Simulation summary

compound  symmetry  functional  remark  V/N [Å^3/atom]  experiment
NaSn3  Pm-3m  WC  -  26.2  -
LaLuN2  P4/mmm  LDA  -  15.4  -
Mg3AlSi8  R-3m  WC  -  18.7  -
YTiGe  P4/nmm  PBEsol  -  20.3  volume = 20.85 Å³/atom (diffraction)
PrCd3  Fm-3m  SCAN  not the ground state  23.8  -
Ge2SnN4  Pm  PET-OMAD-S (machine-learned potential)  -  13.5  -
spinel MgIn2O4  Fd-3m  SevenNet-l3i5 (machine-learned potential)  -  13.3  -
ZnSiN2  R3m  PET-OMAD-S (machine-learned potential)  -  10.5  -
ordered Ni2Ge0.5Si0.5  Pmn21  PET-OMat-S (machine-learned potential)  -  11.4  -
ε-SnCu3  Pmmn  PET-OMat-S (machine-learned potential)  -  14.5  volume = 14.05 Å³/atom (diffraction)
Si  -  PBEsol  -  20.1  volume = 20.02 Å³/atom (298 K, diffraction)
AlSc2  P63/mmc  PET-OMAD-S (machine-learned potential)  -  20.6  -
zinc-blende CdTe  F-43m  r2SCAN+D3(BJ)  -  34.7  volume = 34.01 Å³/atom (diffraction)
beta-Li2SO4  P21/c  r²SCAN  -  11.7  volume = 11.70 Å³/atom (diffraction)
NiTaSi2  Pmn21  MACE-MPA-0 (machine-learned potential)  -  13.1  -
Ag  Fm-3m  MEAM (force field)  -  16.9  volume = 17.05 Å³/atom (293 K, diffraction)